First-principles data

MoZrV2Si4 (Pmm2) by DFT-r2SCAN => energy of formation -0.25 eV/atom
GaScO3 (Cm, monoclinic), using the ScAlO3 cell parameters by DFT-PBEsol (remark: without LO-TO splitting) => top optical phonon 757 cm-1
W4S3Se5 (Cm, monoclinic), 40% unlike-species pairs, Cm ordering by r2SCAN+D3(BJ) => volume 19.5 Å³/atom
AgTlI2 (P4/mmm, tetragonal) by DFT (LDA) => volume 29.1 Å³/atom; vs experimental value: AgTlI2 (I4/mcm): volume 33.30 Å³/atom (diffraction)
spinel Rh2ZnO4 by DFT-r2SCAN => mean electronic relative permittivity 7.313, long-wavelength refractive index (mean over directions) 2.704, birefringence (extraordinary less ordinary index) 0.000
CdTeMoO6, sheet, +1% biaxial strain in its plane by HSE06@PBE => electron affinity 4.03 eV
hexagonal Na3Sb (P63/mmc), +0.75% biaxial strain in the (0001) plane by WC => lowest optical phonon at the zone centre (negative if imaginary) 47.17 cm⁻¹
ZnCd2Se3 (I-4m2, tetragonal) by DFT-r2SCAN => mean electron mass 0.10 m_e
Ta5Zr2HfSi4 (Cmm2, orthorhombic) by DFT-r2SCAN => lattice constant a 5.131 Å, lattice constant b 9.028 Å, lattice constant c 8.802 Å, density 11.22 g/cm³, mean distance to the nearest neighbour 2.649 Å
AlGaMo4C2 (P-6m2, hexagonal) by DFT-PBEsol => density 8.045 g/cm³, mean distance to the nearest neighbour 2.265 Å, lattice constant a 3.007 Å, lattice constant c 13.30 Å, mean distance from the Mo site to its 3 nearest neighbours 2.102 Å
InNb2C MAX phase (P6_3/mmc, hexagonal), under biaxial strain of +1.5% in the (11-20) plane by revTPSS => density of states within about 0.2 eV of the Fermi level 0.457 states/eV per atom
Ag2TiZn (Fm-3m, cubic), using the ZnTiPt2 cell parameters by r2SCAN+SOC => density of states within about 0.2 eV of the Fermi level 0.430 states/eV per atom, mean Fermi velocity 4.566 10⁵ m/s
AlCaLiF6 (P312, trigonal) by PBE0@PBE => calculated band gap 10.65 eV; vs experimental value: AlCaLiF6 (P-31c): band gap 12.65 eV (single crystal, synchrotron VUV reflection and luminescence excitation spectra)
GaAgOS (P3m1, trigonal) by DFT-PBEsol => energy of formation -0.55 eV/atom
CuAuRb2O2 (C2/m, monoclinic) by DFT-r2SCAN => calculated band gap 1.30 eV
TiSiC2 (P6_3mc, hexagonal) by DFT-PBE => calculated band gap 1.02 eV
HfMoO5 (Pm), -3% uniaxial strain along [100] by DFT-PBE => longest distance from O to its first shell of neighbours 2.128 Å, mean transverse strain 0.896 %
AuRbSe (Cmcm, orthorhombic) by PET-OMat-S (machine-learned potential) (remark: doubtful: it relaxed to a cell whose proportions differ from the given one's by over 8%) => volume 35.8 Å³/atom; vs experimental value: volume 31.76 Å³/atom (diffraction)
Ag3Li3PAs (P3m1, trigonal), [0001] axis strained uniaxially by +1% by RPBE => density of states within about 0.2 eV of the Fermi level 0.042 states/eV per atom
Hg2Be (Amm2, orthorhombic) by DFT-PBE => density 10.30 g/cm³, mean distance to the nearest neighbour 2.557 Å, lattice constant a 3.985 Å, lattice constant b 2.851 Å, lattice constant c 23.29 Å, mean distance from the Hg site to its 12 nearest neighbours 3.289 Å
Sc2PbB2S7 (R32, rhombohedral) by mBJ => hole mass (harmonic mean over directions) 1.859 m_e
MoSSe (P-6m2, hexagonal), [1-100] axis strained uniaxially by -2.4% by CHGNet 0.3.0+D3(BJ) (machine-learned potential) => energy relative to the unstrained cell 4.105 meV/atom, uniaxial stress, positive in tension -2.945 GPa
In3Lu (Pm-3m, cubic) by CHGNet 0.3.0 (machine-learned potential) => lowest optical phonon at the zone centre (negative if imaginary) 33.32 cm⁻¹
PtNiGe (Pm) by DFT-PBE => lattice constant a 6.497 Å, lattice constant b 3.634 Å, lattice constant c 7.342 Å, density 12.51 g/cm³, mean distance to the nearest neighbour 2.398 Å, β of the conventional cell 91.02 °
K3NbO8 (I-42m), on the lattice of Rb3NbO8 by vdW-DF-cx (remark: doubtful) => hole mass (harmonic mean over directions) 4.553 m_e
Ge3Si (R3m), -2.4% biaxial strain in the (11-20) plane by SevenNet-0 (machine-learned potential) => energy relative to the unstrained cell 8.072 meV/atom, mean in-plane stress, positive in tension -2.491 GPa
PbCdSeTe (P3m1, trigonal) by DFT-PBE => energy of formation -0.39 eV/atom
Sn2CuAg2Ni3 (Pm, monoclinic) by DFT-r2SCAN => density of states within about 0.2 eV of the Fermi level 0.466 states/eV per atom
GeSi5 (C2/m, monoclinic), (100)-plane biaxial strain: +3.6%, cell clamped out of plane by Tersoff (force field) => energy relative to the unstrained cell 33.91 meV/atom, mean in-plane stress, positive in tension 6.832 GPa
LuGe2 (Cmmm, orthorhombic), under biaxial strain of +2% in the (100) plane by r2SCAN+SOC => density of states within about 0.2 eV of the Fermi level 0.393 states/eV per atom
Ni2Pd2GeSi3 (Pm, monoclinic), [001] axis strained uniaxially by +1.5% by MACE-MPA-0 (machine-learned potential) => energy relative to the unstrained cell 1.169 meV/atom, uniaxial stress, positive in tension 1.825 GPa
GeO2 (P6_422, hexagonal), using the TiO2 cell parameters by DFT-PBEsol => calculated smallest direct gap 1.497 eV; vs experimental value: unstrained GeO2 (rutile, P42/mnm): band gap 4.68 eV